Calculated properties

AlNaK2P2 (Ibam), substitutional Hg impurity at the Na site (Hg_Na), 25% Hg doping by HSE -> theoretical widest gap near the Fermi level 0.873 eV, theoretical gap between filled and empty levels 0.000 eV
Sn2Sr3O7 (Cmcm), substitutional In impurity at the Sr site (In_Sr) (5-fold site), 1 out of 6 by HSE -> theoretical widest gap near the Fermi level 2.481 eV, theoretical gap between filled and empty levels 0.000 eV
AlSc2YO6 (R3), substitutional In impurity at the Al site (In_Al), 1 out of 4 by r2SCAN0 -> theoretical widest gap near the Fermi level 7.312 eV, theoretical gap between filled and empty levels 7.312 eV
spinel Ni2GeO4 by DD-RSH-CAM -> theoretical widest gap near the Fermi level 4.642 eV, theoretical gap between filled and empty levels 4.642 eV, largest spin moment on one atom 1.802 μB [observed: ordered moment 2.2 μB (spinel, for Ni, neutron diffraction)]
Al5GaN6 (Amm2), neutral Al monovacancy (V_Al) (site 3 of 5), 48 atoms per supercell by HSE (remark: doubtful: the moment doesn't fit the electron count, so bands are partly filled on this k-mesh) -> theoretical widest gap near the Fermi level 3.222 eV, theoretical gap between filled and empty levels 0.000 eV, net spin moment of the cell 2.75 μB, largest spin moment on one atom 0.400 μB
KCN (Pmmn) by HSE -> theoretical widest gap near the Fermi level 6.977 eV, theoretical gap between filled and empty levels 6.977 eV
In2S2Se (I41md), P substituting for S, 1 in 16 by r2SCAN+D4 (remark: doubtful) -> theoretical widest gap near the Fermi level 1.063 eV
Te2O3F2 (P-1), Se substituting for O (site 3 of 3), 1 in 12 by r2SCAN+D3(BJ) -> theoretical widest gap near the Fermi level 2.947 eV, theoretical gap between filled and empty levels 2.947 eV
VBiMnO5 (P1), substitutional Cr impurity at the Mn site (Cr_Mn), 1 out of 4 by GGA-PBEsol (remark: doubtful) -> theoretical widest gap near the Fermi level 0.673 eV [observed: undoped VBiMnO5 (P-1): band gap 1.8 eV (powder, diffuse reflectance)]
MgSiO3 perovskite, substitutional Br impurity at the O site (Br_O) (4-fold site), 1 out of 24 by GGA-PBEsol -> theoretical widest gap near the Fermi level 4.293 eV, theoretical gap between filled and empty levels 0.000 eV [observed: undoped MgSiO3 (enstatite, Pbca): band gap 8.8 eV (300 K, normal-incidence specular reflectance)]
ZnCN2 (C2) by LDA -> theoretical widest gap near the Fermi level 3.370 eV, theoretical gap between filled and empty levels 3.370 eV [observed: ZnCN2 (I-42d): band gap 4.32 eV (indirect gap)]
Ag2CdSiS4 (Pmn21) by LDA -> theoretical widest gap near the Fermi level 0.877 eV, theoretical gap between filled and empty levels 0.877 eV [observed: band gap 2.56 eV (powder, diffuse reflectance)]
AgSe2NbO7 (Cmcm), substitutional Te impurity at the Se site (Te_Se), 1 out of 8 by ωB97X -> theoretical widest gap near the Fermi level 7.832 eV, theoretical gap between filled and empty levels 7.832 eV [observed: undoped AgSe2NbO7 (Cmcm): band gap 3.12 eV (powder, 295 K, diffuse reflectance)]
ordered ZnSe0.75Te0.25 (Amm2) by HSE -> theoretical widest gap near the Fermi level 1.790 eV, theoretical gap between filled and empty levels 1.790 eV
Zn5MgO6 (Pm) by r2SCAN+D3(BJ) -> theoretical widest gap near the Fermi level 1.503 eV, theoretical gap between filled and empty levels 1.503 eV
Al2Ga3P2Sb3 (Cm), neutral Ga-on-Al antisite defect (Ga_Al) (next to 3 P and 1 Sb), 30 atoms per supercell by HSE -> theoretical widest gap near the Fermi level 1.129 eV, theoretical gap between filled and empty levels 1.129 eV